[DFT (PBE)] tetragonal SrAu2As2(100) surface (P4/nmm), slab thickness = 4.5 Å: calculated bandgap = 0.0 eV
[RPBE] Ag3Cd3Sn2 (Pmm2), Ga substituting for Sn (12-fold site), 25% Ga: DOS within ~0.4 eV of EF = 0.323 states/eV per atom
[DFT (PBEsol)] trigonal GeSi2C2Sn (P3m1), neutral V_Ge, 24-atom supercell, elemental reference states: E_form = 0.2 eV
[DFT (PBE)] hexagonal close-packed cadmium, Ag_Cd, biaxial ε∥ = +2% on (0001), 2.78% Ag: lattice parameter a = 3.096 Å, cell length c = 5.732 Å, average of the 12 shortest interatomic distances from the doping site = 3.175 Å, relative change in mean atomic volume = 3.089 %
[LAK] Li4PbSe2I2 (P4/mmm), S substituting for I (8-fold site), 25% S: calculated widest DOS gap near the Fermi level EF = 1.042 eV, calculated energy separation between the highest filled and lowest empty states = 0.000 eV
[WC] Mn (Fm-3m), (110) surface, 12.4 Å film (remark: doubtful): calculated bandgap = 0.0 eV; vs measured: bulk Mn (phase not stated): band gap 0 eV (a metal, no gap)
[MS2] wurtzite cadmium selenide(10-10) surface, slab thickness = 15.2 Å: calculated lowest direct bandgap = 1.324 eV; vs measured: bulk CdSe (hexagonal, P63mc): band gap 1.75 eV
[rev-vdW-DF2] rhombohedral VGe2As (R3m): DOS within ~0.2 eV of EF = 0.640 states/eV per atom, average Fermi velocity = 2.758 10⁵ m/s
[PBE+D3(BJ)] 1T-Nb2CS2 (P-3m1), sheet, 1 layer: DOS within ~0.2 eV of EF = 0.280 states/eV per atom
[PET-MAD-S 1.6 (machine-learned potential)] orthorhombic YAlSi(110) surface (Cmcm), slab thickness = 14.8 Å: surface energy per unit area = 1.5 J/m^2
[DFT (PBEsol)] tetragonal CoNiCu2 (P4mm), Au_Cu (next to 8 Cu and 4 Ni), biaxial ε∥ = -3.6% on (001), doping level 1/18 (remark: doubtful: it includes the strain energy of another functional's geometry): ΔE_sub = 0.7 eV
[DFT (PBE)] FeB-type titanium monosilicide (Pnma) (remark: doubtful: it includes the strain energy of another functional's geometry): formation energy from the elements = -0.8 eV/atom; vs measured: formation enthalpy -145 kJ/mol (direct reaction calorimetry)